First-principles data

Task: estimate the DFT (r2SCAN) result for N2 Rh1 Zr4 (I4/mmm, No. 139) (spin-orbit: if heavy).
Answer: r2SCAN logarithmically averaged phonon energy ħω_log, with the spin-orbit coupling correction if any 11.5 meV, London magnetic penetration depth of the defect-free crystal (r2SCAN plus any SOC correction) 70 nm, ξ_clean (r²SCAN, incl. spin-orbit coupling correction, if any) 29 nm, r2SCAN Fermi-surface spread of the superconducting gap Δk, including any spin-orbit correction 27 % and λ⟨ω²⟩ (r2SCAN, with any SOC correction) 402 meV²

Q: What does r2SCANh give for C3 Ca7 F8 N6 (R-3m, No. 166) (remark: without LO-TO splitting)?
A: The highest-frequency Γ mode without LO–TO splitting is 2241 cm⁻¹.

Task: estimate the DFT (r2SCAN) result for the (130) Sc3 Se2 Si1 surface (Immm, No. 71).
Answer: surface formation energy 0.7 J/m2

Q: What does DFT (r2SCAN) give for B3 Co2 Fe1 (Cmcm, No. 63)?
A: The mass per unit volume is 7.39 g/cc, the energy relative to competing phases is 41 meV atom⁻¹, the cohesive energy is 5.69 eV atom⁻¹ and the DOS at the Fermi level is 0.37 per eV per atom.

Q: What does r2SCAN+U give for Ba2 Cs1 Ni1 O4 (P4/mbm, No. 127)?
A: The shear modulus is 33 GPa and the Young's modulus is 82 GPa.

Task: estimate the DFT (r2SCAN) result for B5 Be1 Ti3 (Pmma, No. 51).
Answer: magnetic moment 0.0 Bohr magnetons per atom

Task: estimate the DFT (r2SCAN) result for beta-gallium oxyhydroxide.
Answer: volume per atom 8 Å³/atom
Experiment gives GaO(OH) (Pnma) a volume of 8.22 Å³/atom (293 K, diffraction).

Task: estimate the r2SCAN's bands fitted to HSE06's (with spin-orbit coupling) result for wurtz-stannite Ag2CdGeS4 (temperature: 900, bands: hse06, carriers: holes, doping: 19).
Answer: HSE06 band gap of the underlying bands, including spin–orbit coupling 1.75 eV

Task: estimate the DFT (r2SCAN) result for Cs6 Ni3 P4 Sb2 (Cmcm, No. 63).
Answer: magnetic moment 0.0 Bohr magnetons per atom

Task: estimate the evGW0 from r2SCAN result for Li6 Ni1 O7 Sc2 (P-1, No. 2).
Answer: evGW0 direct band gap 4.21 eV

Q: What does DFT (r2SCAN) give for the (0001) Co1 Ni1 Pt1 surface (P3112, No. 151)?
A: The surface formation energy is 1.9 J/m2.

Task: estimate the hybrid DFT (HSE06) result for Cd2SeS (P3m1) (temperature: 300).
Answer: κL along the highest-κL direction (BTE, HSE06, 300 K) 10.53 W/m-K, mean phonon thermal conductivity κph at 300 K for isotopically pure material (Boltzmann transport, HSE06) 10.29 W/m-K, τ_4ph⁻¹/τ_tot⁻¹ for heat-carrying phonons at T = 300 K (HSE06, Boltzmann equation) 33.1 %, mean free path above which phonons carry half of the heat at 300 K (Boltzmann transport, HSE06) 278.8 nm, a-axis lattice thermal conductivity at 300 K (BTE, HSE06) 9.81 W/m-K and b-axis lattice thermal conductivity at 300 K (HSE06, phonon BTE) 9.81 W/m-K

Task: estimate the r2SCAN+rVV10 result for Br1 Cl3 F4 O8 Sb8 (Pm, No. 6).
Answer: ΔHf -1.6 eV atom⁻¹

Q: What does r2SCAN+rVV10 give for the (310) Ge1 O3 Tl1 surface (Pm-3m, No. 221) (remark: perhaps lowered by a distortion)?
A: The surface formation energy is 0.7 J/m2.

Task: estimate the Boltzmann equation in the hybrid HSE06 result for F1 K1 O10 V4 (Cmc21, No. 36) (temperature: 300).
Answer: mean phonon thermal conductivity at 300 K from Boltzmann transport with the HSE06 hybrid functional 1.32 W/m-K, LTC in the most thermally resistive direction at 300 K from the phonon Boltzmann equation at the HSE06 level 0.73 W/m-K, highest-to-lowest directional ratio of lattice thermal conductivity κl at 300 K obtained by solving the BTE with HSE06 2.22, mean phonon Γ/ω (HSE06, 300 K) 6.5 % and HSE06 coherence fraction κC/(κP + κC) at 300 K 50 %

Task: estimate the DFT (r2SCAN) result for Ba1 Ge6 La1 (P-6m2, No. 187).
Answer: magnetic moment 0.0 Bohr magnetons per atom

Task: estimate the r2SCAN+rVV10 result for As1 Hg1 K1 Na1 Sb1 Sr1 (Pmc21, No. 26).
Answer: mass per unit volume 5.29 g/cc, energy relative to competing phases -8 meV atom⁻¹ and cohesive energy 2.53 eV atom⁻¹

Q: What does DFT (r2SCAN) give for Ag3 Mg1 (R-3m, No. 166) (spin-orbit: if heavy)?
A: The r2SCAN resistivity of a square wire of width 8 nm at 300 K, including any spin-orbit correction is 14.2 μΩ-cm.

Q: What does hybrid DFT (HSE06) give for KAl3SnP4 (P3m1)?
A: The computed electronic band gap is 1.5 eV.

Q: What does r2SCAN+rVV10 give for Cs2 Pd1 Sn2 Te9 Tl2 (P42/mcm, No. 132)?
A: The phonon mean-free-path at a normalised accumulated thermal conductivity of 0.5 at 300 K (Peierls–Boltzmann equation, r²SCAN) is 3.7 nm and the four-phonon scattering fraction for heat-carrying modes at 300 K from the Boltzmann transport equation with r2SCAN is 25.7 %.

Q: What does DFT (r2SCAN) give for the (11-1) Cs3 Sb8 Ta1 surface (C2, No. 5)?
A: The surface formation energy is 0.1 J/m2.

Task: estimate the hybrid DFT (HSE06) result for Na2 O12 S3 Sr2 (I213, No. 199).
Answer: computed minimum vertical gap between the valence and conduction bands 7.20 eV, computed band gap with SOC 7.12 eV, mass per unit volume 3.08 g/cc and energy relative to competing phases 45 meV atom⁻¹

Task: estimate the HSEsol result for As4 Hg1 Si2 Zn1 (Pc, No. 7).
Answer: ΔHf -0.2 eV atom⁻¹

Task: estimate the DFT (r2SCAN) result for V2CH (R-3m, No. 166).
Answer: phonon-limited resistivity at 300 K along the most conductive direction (r2SCAN) 16.25 μΩ-cm, ratio of the largest to the smallest principal resistivity calculated with r2SCAN 1.34, ρph(77 K) from Ziman's formula with r2SCAN 1.21 μΩ-cm, phonon-limited (1/ρ)(dρ/dT) at T = 300 K from r2SCAN 0.462 % per K, r2SCAN Drude scattering time τ at 300 K 12.7 fs and intraband plasma energy at the r2SCAN level 4.66 eV